First-principles data

crystal	symmetry	case	theory	remark	result	experiment
rock-salt yttrium monosulfide	-	-	HSEsol	-	elastic stiffness coefficient c33 265 GPa; elastic stiffness coefficient c44 26.1 GPa; elastic stiffness coefficient c66 26.1 GPa	C44 30 GPa
orthorhombic heptachromium tricarbide	-	-	rVV10	-	total magnetic moment per atom 0.00 Bohr magnetons per atom	-
Pr3Ga3Ge2O10S3	P-62c, #190	-	HSE06+D3	-	heat of formation -2.30 eV/atom	-
SrBi2O6	P-31m, #162	on the r2SCAN structure	r²SCAN with independent particles and HSE06's gap, where absorption reaches 1 per μm	by direct transitions alone, 0.25 eV above the indirect gap	calculated E_g (optical) 3.02 eV	band gap 1.93 eV (PbSb2O6 type)
rutile titanium dioxide	-	-	PET-OMATPES (a learned potential that was trained on r²SCAN), at its own relaxed structure and not DFT's	-	heat of formation -3.28 eV/atom	formation enthalpy -944 kJ/mol (rutile, 298 K)
potassium tetraborate	P-1, #2	-	PBE	-	calculated band gap 4.82 eV	-
C14 ScFe2	-	-	PET-OMat (a learned potential that was trained on PBE), at its own relaxed structure and not DFT's	-	heat of formation -0.25 eV/atom	-
In(OH)3	R-3	on the r2SCAN structure	HSE06	-	calculated band gap 4.63 eV	In(OH)3 (Im-3): band gap 5.15 eV